{"compound": "Mo2CoNi", "space_group": "I4/mmm", "method": "SevenNet-0 (machine-learned potential)", "shear modulus (Hill average) [GPa]": 34.20, "Young's modulus (Hill average) [GPa]": 98.39, "elastic constant C11 [GPa]": 285.1, "elastic constant C12 [GPa]": 281.0, "elastic constant C13 [GPa]": 237.9, "elastic constant C33 [GPa]": 317.9}
{"compound": "Ta3Nb4N7", "space_group": "P3m1", "method": "MACE-MPA-0 (machine-learned potential)", "shear modulus (Hill average) [GPa]": 173.0, "Young's modulus (Hill average) [GPa]": 454.2, "elastic constant C11 [GPa]": 665.2, "elastic constant C12 [GPa]": 278.1, "elastic constant C13 [GPa]": 240.6, "elastic constant C33 [GPa]": 787.9}
{"compound": "Pt3AuPd2Cu6", "space_group": "I4mm", "method": "EAM (force field)", "remark": "doubtful: it relaxed to a cell whose proportions differ from the given one's by over 8%", "shear modulus (Hill average) [GPa]": 47.47, "Young's modulus (Hill average) [GPa]": 129.7, "highest zone-centre vibration of the computed cell [cm⁻¹]": 235.3, "energy of mixing from Pt2PdCu3 and Au2PdCu3 in the P4/mmm structure [meV/atom]": 28.61, "Poisson's ratio (Hill average)": 0.366, "longitudinal speed of sound in a polycrystal [km/s]": 3.947}
{"compound": "Pd4AgSn", "space_group": "C2/m", "method": "PET-OMAD-S (machine-learned potential)", "shear modulus (Hill average) [GPa]": 45.90, "Young's modulus (Hill average) [GPa]": 125.8, "Poisson's ratio (Hill average)": 0.370, "longitudinal speed of sound in a polycrystal [km/s]": 4.388, "transverse speed of sound in a polycrystal [km/s]": 1.993, "elastic Debye temperature [K]": 267.6}
{"compound": "Ti5VSn2O2", "space_group": "Amm2", "method": "PET-OMat-S (machine-learned potential)", "remark": "doubtful: it relaxed to a cell whose proportions differ from the given one's by over 8%", "shear modulus (Hill average) [GPa]": 53.41, "Young's modulus (Hill average) [GPa]": 139.9, "highest zone-centre vibration of the computed cell [cm⁻¹]": 500.0, "Poisson's ratio (Hill average)": 0.310, "longitudinal speed of sound in a polycrystal [km/s]": 5.609, "transverse speed of sound in a polycrystal [km/s]": 2.945}
{"compound": "Pt2AgAuGa4", "space_group": "Pm", "method": "SevenNet-l3i5 (machine-learned potential)", "shear modulus (Hill average) [GPa]": 20.03, "Young's modulus (Hill average) [GPa]": 56.10, "highest zone-centre vibration of the computed cell [cm⁻¹]": 206.1, "energy of mixing from PtAuGa2 and PtAgGa2 in the Pmc21 structure [meV/atom]": -3.102, "Poisson's ratio (Hill average)": 0.401, "longitudinal speed of sound in a polycrystal [km/s]": 3.250}
{"compound": "W2Mo4C5Si", "space_group": "P3m1", "method": "PET-OMat-S (machine-learned potential)", "shear modulus (Hill average) [GPa]": 193.1, "Young's modulus (Hill average) [GPa]": 481.1, "elastic constant C11 [GPa]": 538.3, "elastic constant C12 [GPa]": 192.1, "elastic constant C13 [GPa]": 179.7, "elastic constant C33 [GPa]": 666.4}
{"compound": "CaMgIn", "space_group": "P-62m", "method": "PET-OMAD-S (machine-learned potential)", "shear modulus (Hill average) [GPa]": 16.30, "Young's modulus (Hill average) [GPa]": 42.44, "elastic constant C11 [GPa]": 56.07, "elastic constant C12 [GPa]": 17.15, "elastic constant C13 [GPa]": 33.44, "elastic constant C33 [GPa]": 41.07}
{"compound": "HgTlCl", "space_group": "P4/nmm", "method": "GGA-PBEsol", "shear modulus (Hill average) [GPa]": 7.48, "Young's modulus (Hill average) [GPa]": 20.34, "elastic constant C11 [GPa]": 35.55, "elastic constant C12 [GPa]": 29.13, "elastic constant C13 [GPa]": 14.68, "elastic constant C33 [GPa]": 32.60}
{"compound": "rutile HfO2", "method": "GGA-PBEsol", "shear modulus (Hill average) [GPa]": 103.0, "Young's modulus (Hill average) [GPa]": 267.6, "elastic constant C11 [GPa]": 275.1, "elastic constant C12 [GPa]": 196.2, "elastic constant C13 [GPa]": 152.2, "elastic constant C44 [GPa]": 102.7, "experimental value": "HfO2 (P21/c): shear modulus = 109.2 GPa (powder, sonic resonance at room temperature); HfO2 (monoclinic, P21/c): Young's modulus = 240 GPa (298 K)"}
{"compound": "BaAl2O4", "space_group": "Ama2", "method": "SevenNet-l3i5 (machine-learned potential)", "shear modulus (Hill average) [GPa]": 41.04, "Young's modulus (Hill average) [GPa]": 105.9, "Poisson's ratio (Hill average)": 0.291, "longitudinal speed of sound in a polycrystal [km/s]": 5.942, "transverse speed of sound in a polycrystal [km/s]": 3.228, "elastic Debye temperature [K]": 431.2, "experimental value": "BaAl2O4 (P63): Debye temperature = 428 K (polycrystal, calorimetric, relaxation calorimetry)"}
{"compound": "Y6Cu6In2Ge", "space_group": "C2/m", "method": "PET-OMAD-S (machine-learned potential)", "shear modulus (Hill average) [GPa]": 27.58, "Young's modulus (Hill average) [GPa]": 73.65, "highest zone-centre vibration of the computed cell [cm⁻¹]": 204.1, "energy of mixing from Y2Cu2Ge and Y2Cu2In in the Cmmm structure [meV/atom]": 9.745, "Poisson's ratio (Hill average)": 0.335, "longitudinal speed of sound in a polycrystal [km/s]": 4.062}
{"compound": "Li4ZnN2", "space_group": "R-3m", "method": "PET-OMAD-S+D3(BJ) (machine-learned potential)", "shear modulus (Hill average) [GPa]": 54.55, "Young's modulus (Hill average) [GPa]": 132.8, "elastic constant C11 [GPa]": 150.0, "elastic constant C12 [GPa]": 30.81, "elastic constant C13 [GPa]": 28.27, "elastic constant C33 [GPa]": 244.5}
{"compound": "Nb5W4Mo", "space_group": "P4/mmm", "method": "PET-OMAD-S (machine-learned potential)", "shear modulus (Hill average) [GPa]": 61.88, "Young's modulus (Hill average) [GPa]": 169.3, "elastic constant C11 [GPa]": 308.6, "elastic constant C12 [GPa]": 165.8, "elastic constant C13 [GPa]": 165.9, "elastic constant C33 [GPa]": 310.6}
{"compound": "Cs2TlSb", "space_group": "Imm2", "method": "GGA-PBEsol", "shear modulus (Hill average) [GPa]": 7.18, "Young's modulus (Hill average) [GPa]": 18.26, "Poisson's ratio (Hill average)": 0.272, "longitudinal speed of sound in a polycrystal [km/s]": 2.007, "transverse speed of sound in a polycrystal [km/s]": 1.123, "elastic Debye temperature [K]": 106.1}
{"compound": "MgTe", "space_group": "Fm-3m", "method": "GGA-PBEsol", "shear modulus (Hill average) [GPa]": 33.06, "Young's modulus (Hill average) [GPa]": 81.25, "elastic constant C11 [GPa]": 99.60, "elastic constant C12 [GPa]": 25.10, "elastic constant C44 [GPa]": 30.52, "Poisson's ratio (Hill average)": 0.229}
{"compound": "Hg7Se2Te5", "space_group": "Cm", "method": "PET-OMAD-S (machine-learned potential)", "shear modulus (Hill average) [GPa]": 12.10, "Young's modulus (Hill average) [GPa]": 33.14, "Poisson's ratio (Hill average)": 0.369}
{"compound": "PdIn2", "space_group": "Fm-3m", "method": "MACE-MPA-0 (machine-learned potential)", "shear modulus (Hill average) [GPa]": 22.66, "Young's modulus (Hill average) [GPa]": 61.09, "elastic constant C11 [GPa]": 88.86, "elastic constant C12 [GPa]": 56.00, "elastic constant C44 [GPa]": 28.10, "Poisson's ratio (Hill average)": 0.348}
{"compound": "Ti3InS6", "space_group": "R-3", "method": "MACE-MPA-0 (machine-learned potential)", "shear modulus (Hill average) [GPa]": 19.50, "Young's modulus (Hill average) [GPa]": 44.52, "elastic constant C11 [GPa]": 110.2, "elastic constant C12 [GPa]": 23.14, "elastic constant C13 [GPa]": -0.36, "elastic constant C33 [GPa]": 12.65}
{"compound": "TaNb5Se24I2", "space_group": "Cccm", "method": "PET-OMat-S (machine-learned potential)", "shear modulus (Hill average) [GPa]": 7.07, "Young's modulus (Hill average) [GPa]": 18.10, "highest zone-centre vibration of the computed cell [cm⁻¹]": 311.2, "Poisson's ratio (Hill average)": 0.279, "longitudinal speed of sound in a polycrystal [km/s]": 2.166, "transverse speed of sound in a polycrystal [km/s]": 1.199}
{"compound": "Bi3SbAsSe2", "space_group": "P-1", "method": "PET-MAD-S 1.6 (machine-learned potential)", "shear modulus (Hill average) [GPa]": 15.42, "Young's modulus (Hill average) [GPa]": 39.90, "highest zone-centre vibration of the computed cell [cm⁻¹]": 180.3, "energy of mixing from Bi3Sb2Se2 and Bi3As2Se2 in the C2/m structure [meV/atom]": 8.724, "Poisson's ratio (Hill average)": 0.294, "longitudinal speed of sound in a polycrystal [km/s]": 2.653}
{"compound": "AuTlS2", "space_group": "P4/mbm", "method": "GGA-PBEsol", "shear modulus (Hill average) [GPa]": 11.90, "Young's modulus (Hill average) [GPa]": 31.71, "elastic constant C11 [GPa]": 40.16, "elastic constant C12 [GPa]": 17.00, "elastic constant C13 [GPa]": 20.78, "elastic constant C33 [GPa]": 118.2}
{"compound": "Hf2NbC3", "space_group": "P-3m1", "method": "SevenNet-l3i5 (machine-learned potential)", "shear modulus (Hill average) [GPa]": 170.1, "Young's modulus (Hill average) [GPa]": 418.9, "elastic constant C11 [GPa]": 474.1, "elastic constant C12 [GPa]": 141.2, "elastic constant C13 [GPa]": 159.1, "elastic constant C33 [GPa]": 472.4}
{"compound": "Mg3CdHf4Bi4", "space_group": "Amm2", "method": "PET-OMat-S (machine-learned potential)", "shear modulus (Hill average) [GPa]": 23.15, "Young's modulus (Hill average) [GPa]": 61.55, "highest zone-centre vibration of the computed cell [cm⁻¹]": 222.9, "energy of mixing from MgHfBi and CdHfBi in the I4/mmm structure [meV/atom]": 1.036, "Poisson's ratio (Hill average)": 0.329, "longitudinal speed of sound in a polycrystal [km/s]": 3.079}